Calculated properties

According to PBE+U, Gd12Fe2In3 [I4/mmm] has a largest on-site spin moment of 7.080 μB. According to r²SCAN, rhombohedral AlO3V [R3c] (spins ferromagnetic) has a largest on-site spin moment of 1.878 μB. At the rigid-ion Morse (force field) level, BaSrTi2O6 [Amm2] (+1.2% shear strain between [010] and [001]) (remark: doubtful) shows a strain-induced change in total energy of 0.298 meV per atom and a τ of 0.646 GPa. At the vdW-DF2 level, tetragonal GeO6Sr2Ti [I4/m] (on the lattice of Sr2TiPbO6) (remark: doubtful) shows an electron effective mass m* of 0.43 m_0. According to PET-MAD-S 1.6 (machine-learned potential), h-ScN [P63/mmc] has an incompressibility of 155 GPa. In the lab, ScN (Fm-3m) shows a bulk modulus of 221 GPa (powder, synchrotron XRD in a diamond anvil cell to 53.9 GPa). According to SevenNet-0 (machine-learned potential), orthorhombic O6Pb2SnTi [Pmm2] (+0.5% biaxial strain in the (001) plane) has a strain-induced change in total energy of 0.368 meV per atom and an average of the two in-plane principal stresses (tension taken as positive) of 0.878 GPa. At the GGA-PBE level, rhombohedral NiPt [R-3m] (+3% shear strain between [0001] and [11-20]) shows a magnetic moment per atom of 0.50 Bohr magnetons per atom. Experiment gives unstrained NiPt (disordered, Fm-3m) a saturation moment per atom of 0.25 μB (disordered, vibrating sample magnetometer). According to r²SCAN, orthorhombic AlB3N4 [Imm2] has an electron effective mass m* of 0.50 m_0. At the GGA-PBE level, orthorhombic CHf4P3 [Pmmm] shows a near-Fermi-level density of states (DOS, window half-width ≈ 0.2 eV) of 0.372 states/eV per atom. According to LDA, monoclinic BiIn3SeTe5 [Cm] (remark: doubtful: it includes the strain energy of another functional's geometry) has a formation energy from the elements of -0.23 eV per atom. At the GGA-PBEsol level, trigonal Ga4In4N12ScY3 [P3m1] (on the lattice of Y3ScIn4Al4N12) shows a lowest zone-center optical phonon frequency (negative if imaginary) of 101.1 cm⁻¹. At the GGA-PBE level, monoclinic GeIn2Na2S6 [Cc] (+0.75% uniaxial strain along [100]) shows an electron effective mass m* of 0.29 m_0.